First-principles data

Calculations on hexagonal YNi<sub>5</sub> (#191) with SevenNet-l3i5 (machine-learned potential) yield a cell volume per atom of 13.6 Å³/atom. Measurements on it find a volume of 13.58 Å³/atom (diffraction).